Computed values

## PbAl2SnO6 [Amm2]
LAK results
remark: doubtful: it includes the strain energy of another functional's geometry
ΔE_f: -2.35 eV per atom

## ZnCdSeTe [I212121, no. 24], external pressure of 4 GPa
DD-r2SCANH results
computed min. direct gap: 2.054 eV

## LiCu3 [Pm-3m], +2.4% shear strain between [110] and [001]
hybrid DFT (HSE06) results
remark: without LO-TO splitting
top zone-centre optical mode: 403 cm⁻¹

## NbCsO3 [P4mm, no. 99]
vdW-DF-cx results
computed min. direct gap: 2.459 eV

## LaScS2 [R3m]
rSCAN results
ΔE_f: -2.22 eV per atom

## PbAt2 [P63mc], -1.2% uniaxial strain along [11-20]
rVV10 results
V/N: 45.1 Å³/atom

## RbBiS2 [R3m]
mBJ results
computed min. direct gap: 2.471 eV

## Ta2Sr2O7 [Cmcm, no. 63]
SevenNet-l3i5+D3(BJ) (machine-learned potential) results
V/N: 14.2 Å³/atom
experiment: Ta2Sr2O7 (Cmc21): volume 13.84 Å³/atom (diffraction)

## MnNb2 [I4/mcm, no. 140]
OFR2 results
electronic DOS in a window of about ±0.2 eV centered on the Fermi energy: 1.061 states/eV per atom
spin polarisation near the Fermi level: -3.02 %
maximum spin magnetic moment on a single atom: 1.374 Bohr magnetons

## BeCd2Se3 [Cc]
hybrid DFT (HSE06) results
computed min. direct gap: 2.265 eV

## MoNa2O2Te2 [C2/c, no. 15]
DFT-PBEsol results
bulk modulus B_0: 14 GPa

## TiSi2C3 [P63mc, no. 186], +3% axial strain in the [0001] direction
DFT (r2SCAN) results
average transverse strain: -0.441 %